First-principles data

Q: What does GFN1-xTB (tight binding) give for ordered Si0.5Ge0.5 (P6_3mc) ((11-20) plane strained biaxially by -3%) (remark: without LO-TO splitting)?
A: The ω_max(Γ) is 457 1/cm.
Measurements on Si0.5Ge0.5 (diamond-type random alloy, Fd-3m) find a highest zone-centre phonon of 490 cm⁻¹ (film, 300 K, Raman scattering).

Task: estimate the GGA-PBE result for ordered In0.5Ga0.5N (P3m1) (at a pressure of 4 GPa) (remark: without LO-TO splitting).
Answer: ω_max(Γ) 646 1/cm

Task: estimate the PET-MAD-S 1.6 (machine-learned potential) result for marcasite-type nickel diantimonide (+1.6% (010) biaxial strain, out-of-plane dimension fixed) (remark: without LO-TO splitting).
Answer: ω_max(Γ) 226 1/cm

Task: estimate the GGA-PBEsol result for ReO3-type tungstic oxide (under uniaxial strain of -4.5% in the [001] direction, other dimensions fixed) (remark: without LO-TO splitting).
Answer: ω_max(Γ) 803 1/cm

Q: What does SevenNet-0+D3(BJ) (machine-learned potential) give for ZrHf2S6 (R-3) ((0001) plane strained biaxially by -1%) (remark: without LO-TO splitting)?
A: The ω_max(Γ) is 340 1/cm.

Task: estimate the SevenNet-0 (machine-learned potential) result for hcp titanium ((0001) plane strained biaxially by -1.6%) (remark: without LO-TO splitting).
Answer: ω_max(Γ) 89 1/cm

Task: estimate the PET-OMat-S (machine-learned potential) result for Ba3NAs (Pm-3m) (remark: without LO-TO splitting).
Answer: ω_max(Γ) 116 1/cm

Task: estimate the rev-vdW-DF2 result for stannic oxide (P3_221) (remark: without LO-TO splitting).
Answer: ω_max(Γ) 688 1/cm
In the lab, SnO2 (rutile (cassiterite), P42/mnm) shows a highest zone-centre phonon of 773 cm⁻¹ (Raman).

Q: What does Tersoff (force field) give for hexagonal-diamond Ge (P63/mmc) (-3% biaxial strain in the (0001) plane) (remark: without LO-TO splitting)?
A: The ω_max(Γ) is 356 1/cm.
In experiments on unstrained Ge (4-layer polytype, P63/mmc), the highest zone-centre phonon is 299 cm⁻¹ (powder, Raman).

Task: estimate the GGA-PBEsol result for 2H-carborundum ((0001) plane strained biaxially by +1.5%) (remark: without LO-TO splitting).
Answer: ω_max(Γ) 814 1/cm
As measured, unstrained SiC (3-layer polytype, F-43m) has a highest zone-centre phonon of 795 cm⁻¹ (Raman).

Task: estimate the GGA-PBEsol result for Na3As-type trilithium phosphide ((11-20) plane strained biaxially by +1%) (remark: without LO-TO splitting).
Answer: ω_max(Γ) 475 1/cm

Task: estimate the GGA-PBE result for ordered Zn0.5Hg0.5Se0.5Te0.5 (Pmm2) ((100) plane strained biaxially by +1%) (remark: without LO-TO splitting).
Answer: ω_max(Γ) 166 1/cm

Task: estimate the PET-OMat-S+D3(BJ) (machine-learned potential) result for ordered Ga0.2Al0.8As (R3m) (remark: without LO-TO splitting).
Answer: ω_max(Γ) 388 1/cm

Q: What does r²SCAN give for HfTiCN (P4/mmm) (+1.6% [001] uniaxial strain) (remark: without LO-TO splitting)?
A: The ω_max(Γ) is 608 1/cm.

Q: What does GGA-PBEsol give for ordered InP0.25As0.5Sb0.25 (Pm) (remark: without LO-TO splitting)?
A: The ω_max(Γ) is 293 1/cm.

Q: What does GGA-PBEsol give for TiV (Cmmm) (remark: without LO-TO splitting)?
A: The ω_max(Γ) is 201 1/cm.

Q: What does MACE-MPA-0 (machine-learned potential) give for Ge3C (P-4m2) (remark: doubtful: it relaxed to a cell whose proportions differ from the given one's by over 8%; without LO-TO splitting)?
A: The ω_max(Γ) is 478 1/cm.

Task: estimate the rigid-ion Morse (force field) result for cubic BaSnO3 (Pm-3m) (+0.5% uniaxial strain along [111]) (remark: without LO-TO splitting).
Answer: ω_max(Γ) 666 1/cm
In the lab, BaSnO3 (cubic perovskite, Pm-3m) shows a highest zone-centre phonon of 723 cm⁻¹ (single crystal, LO3 mode, flux-grown, far-IR spectroscopy).

Task: estimate the SevenNet-0 (machine-learned potential) result for AlGaBAs3 (P3m1) (remark: without LO-TO splitting).
Answer: ω_max(Γ) 534 1/cm

Task: estimate the optB88-vdW result for ordered HfSe1.75Te0.25 (Cm) (remark: without LO-TO splitting).
Answer: ω_max(Γ) 213 1/cm

Q: What does SevenNet-0+D3(BJ) (machine-learned potential) give for Al2GeSiO7 (Cm) (remark: without LO-TO splitting)?
A: The ω_max(Γ) is 1098 1/cm.

Q: What does r²SCAN give for half-Heusler FeTaSb (remark: without LO-TO splitting)?
A: The ω_max(Γ) is 274 1/cm.

Q: What does WC give for BaSn3 (Pm-3m) (remark: without LO-TO splitting)?
A: The ω_max(Γ) is 142 1/cm.

Task: estimate the MACE-MPA-0 (machine-learned potential) result for LaCo2BO6 (R32) (remark: without LO-TO splitting).
Answer: ω_max(Γ) 1005 1/cm

Q: What does DFT-LDA give for rock-salt caesium chloride (Fm-3m) (remark: without LO-TO splitting)?
A: The ω_max(Γ) is 114 1/cm.
In experiments on CsCl (Pm-3m), the highest zone-centre phonon is 101 cm⁻¹ (film, far-infrared transmission).

Task: estimate the PET-OMat-S (machine-learned potential) result for scandium(III) oxide (R-3c) (under uniaxial strain of -3% in the [1-100] direction, other dimensions fixed) (remark: without LO-TO splitting).
Answer: ω_max(Γ) 651 1/cm
In experiments on unstrained Sc2O3 (Ia-3), the highest zone-centre phonon is 669 cm⁻¹ (powder, Raman).

Task: estimate the PET-OMat-S (machine-learned potential) result for cubic SrTiO3 (Pm-3m) (+4.5% biaxial strain in the (001) plane, other dimensions held) (remark: without LO-TO splitting).
Answer: ω_max(Γ) 462 1/cm
Experiment gives unstrained SrTiO3 (cubic perovskite, Pm-3m) a highest zone-centre phonon of 546 cm⁻¹ (earlier experimental reports).

Task: estimate the PET-OMat-S (machine-learned potential) result for Ca2SnPCl3 (P4/mmm) (remark: without LO-TO splitting).
Answer: ω_max(Γ) 234 1/cm

Task: estimate the DFT-LDA result for Al2CoPt (Fm-3m) (remark: without LO-TO splitting).
Answer: ω_max(Γ) 339 1/cm

Q: What does rev-vdW-DF2 give for Pt2SnS6 (P-31m) (remark: without LO-TO splitting)?
A: The ω_max(Γ) is 333 1/cm.

Q: What does PBE+D3(BJ) give for tin(IV) selenide (P-3m1) (fixed PtSe2 cell) (remark: without LO-TO splitting)?
A: The ω_max(Γ) is 239 1/cm.

Q: What does GGA-PBEsol give for CaKCO3F (P-6m2) ((0001) plane strained biaxially by -1.2%) (remark: without LO-TO splitting)?
A: The ω_max(Γ) is 1473 1/cm.